Simulation summary

- orthorhombic LaScO3 (space group Pnma): r2SCANh mean atomic volume 13.3 Å³ per atom [measured: volume 13.31 Å³/atom (diffraction)]
- ZrMn6Sn6 (space group P6/mmm): r2SCAN net magnetic moment μ 0.00 μB per atom